GW (G₀W₀@PBE) gives GaAlN2 (P3m1, No. 156) (keeping the AlInN2 lattice) a calculated direct band gap of 2.549 eV.
LDA predicts that PbZn3O4 (R3m, No. 160) has a calculated direct band gap of 0.972 eV.
PBEsol predicts that TiFeNiO5 (Amm2, No. 38) has a theoretical density of 4.908 g/cm^3, an average distance from each atom to its closest neighbor of 1.866 Å, an a-axis length of 9.472 Å, a unit-cell edge length b of 3.673 Å, a unit-cell parameter c of 9.428 Å and a mean distance d_avg of the 6 nearest atoms from the Ni site of 1.954 Å.
PBE+D3(BJ) gives MoSSe (P3m1, No. 156) an a-axis length of 3.210 Å, a unit-cell parameter c of 24.78 Å, a theoretical density of 6.217 g/cm^3, an average distance from each atom to its closest neighbor of 2.454 Å, a minimum first-shell distance around Se of 2.513 Å and a distance from selenium to the furthest atom in its first coordination sphere of 2.521 Å. When MoSSe (P3m1) is measured, a = 3.25 Å (film, 1 layer, 13 K, STM height profile).
PBE gives ZrHf3C4 (R-3m, No. 166) a mean atomic volume of 12.7 Å3/atom.
r²SCAN predicts that alpha-magnesium antimonide has a mean atomic volume of 26.2 Å3/atom. Measurements on it find a volume of 26.18 Å³/atom (diffraction).
PBE predicts that TiTa5Ir6 (P2/m) (at 12 GPa) has a density of states N(E) averaged over approximately EF ± 0.4 eV of 0.661 states/eV per atom.
PET-OMAD-S (machine-learned potential) predicts that GaIn5N6 (P31m, No. 157) (ε_[1-100] = +3%, uniaxial) has a strain energy of 6.338 meV atom⁻¹ and a uniaxial stress σ (positive in tension) of 4.617 GPa.
PBE+D3(BJ) gives As2Sb2Se3Te3 (Cm) (at 4.5 GPa) an a-axis length of 18.41 Å, a unit-cell edge length b of 3.946 Å, a unit-cell parameter c of 6.832 Å, a theoretical density of 6.831 g/cm^3, an average distance from each atom to its closest neighbor of 2.752 Å and a mean distance d_avg of the 6 nearest atoms from the As site of 2.815 Å.
LDA gives potassium niobate (KNbO3) (P4mm, No. 99) (biaxially strained by +0.75% in the (001) plane) (remark: without LO-TO splitting) a top zone-centre optical mode of 552 cm^-1. As measured, unstrained KNbO3 (orthorhombic perovskite, Amm2) has a highest zone-centre phonon of 602 cm⁻¹ (ceramic, 300 K, Raman scattering).
LDA predicts that Ge2N2O (Cmc21, No. 36) (biaxially strained by +2% in the (100) plane) has a hole conductivity effective mass (directional harmonic mean) of 1.401 m_0, a strain energy of 5.942 meV atom⁻¹ and an average in-plane stress (tensile positive) of 3.556 GPa.
HSE06 predicts that La2ScFeO6 (P4/mmm) (at 5 GPa) has a calculated E_gap of 0.00 eV.